Computed values

In8BeZn5PbSe20 [I-4, tetragonal]; r2SCAN+rVV10; volume per atom: 26.2 Å³ per atom
CsCuMo3O10 [Pnma]; r2SCAN+U; volume per atom: 14.5 Å³ per atom
Sr7Cu16ZnO24 [Pm]; r2SCAN+U; volume per atom: 13.0 Å³ per atom
Ta2ZrS7 [P21/m, monoclinic]; r2SCAN+rVV10; volume per atom: 20.6 Å³ per atom
CaGeN2 [I-42d, tetragonal]; DFT-PBEsol; volume per atom: 13.0 Å³ per atom
Ta2RuAu [Pmma]; DFT-r2SCAN; volume per atom: 16.7 Å³ per atom
double perovskite MoLa2LiO6; r2SCAN+U; volume per atom: 12.6 Å³ per atom [observed: volume 12.54 Å³/atom (295 K, diffraction)]
Aurivillius-phase W2Bi2O9 [Pbcn, orthorhombic]; DFT-HSE06; volume per atom: 13.8 Å³ per atom [observed: volume 13.41 Å³/atom (298 K, diffraction)]
ThIn2N2 [P3m1, trigonal]; DFT-r2SCAN; volume per atom: 20.8 Å³ per atom
RbKLi2Mn4As4 [P4/nmm]; DFT-r2SCAN; volume per atom: 21.9 Å³ per atom
Sn16PbBe8Mg7P32 [P-4, tetragonal]; r2SCANh; volume per atom: 22.5 Å³ per atom
Sn7Hf3O20 [Cmmm, orthorhombic]; DFT-r2SCAN; volume per atom: 12.2 Å³ per atom
Re2C [P63/mmc]; DFT-r2SCAN; volume per atom: 11.5 Å³ per atom
Mo9Be4Li7Si14N36 [Cm, monoclinic]; r2SCAN+rVV10; volume per atom: 9.5 Å³ per atom
Hf3Ni3As4 [I-43d]; r2SCAN+rVV10; volume per atom: 15.7 Å³ per atom
breithauptite (NiSb); DFT-r2SCAN; volume per atom: 17.1 Å³ per atom [observed: volume 17.28 Å³/atom (diffraction)]
ZrTiGe2 [Pmn21]; r2SCAN+rVV10; volume per atom: 17.2 Å³ per atom
CaBAsO5 [P21/c]; DFT-r2SCAN; volume per atom: 11.4 Å³ per atom
WFeAs4 [P21/c]; DFT (LDA); volume per atom: 16.3 Å³ per atom
Ir4Sb3Te5 [R3, rhombohedral]; DFT-r2SCAN; volume per atom: 22.4 Å³ per atom
K2Tl2V2O7 [P-3m1]; DFT-r2SCAN; volume per atom: 17.7 Å³ per atom
Al6In6SbAs11 [P2221, orthorhombic]; r2SCAN+rVV10; volume per atom: 25.7 Å³ per atom
Ti5N4 [P-1, triclinic]; DFT-r2SCAN; volume per atom: 10.5 Å³ per atom
SrAg15CuCd7Ge8Se32 [P1]; HSEsol; volume per atom: 25.7 Å³ per atom
TiGe6NbMoF24 [C2/c]; r2SCAN+U+rVV10; volume per atom: 14.9 Å³ per atom
Cs3Na9(BO3)4 [Cm]; DFT-r2SCAN; volume per atom: 14.0 Å³ per atom
Al2GeO5 [C2/c, monoclinic]; HSEsol; volume per atom: 8.8 Å³ per atom
Pa2PrO6 [P-3m1, trigonal]; DFT-r2SCAN; volume per atom: 13.9 Å³ per atom
VLiSi2N4 [P63/mmc, hexagonal]; r2SCAN+rVV10; volume per atom: 9.0 Å³ per atom
TaPd2Cu [Pmmn]; DFT-r2SCAN; volume per atom: 14.6 Å³ per atom
SrLa3CoTi3O12 [P1]; DFT-r2SCAN; volume per atom: 12.2 Å³ per atom
Al2MnNiBe2O8 [P21/c, monoclinic]; r2SCAN+U; volume per atom: 8.5 Å³ per atom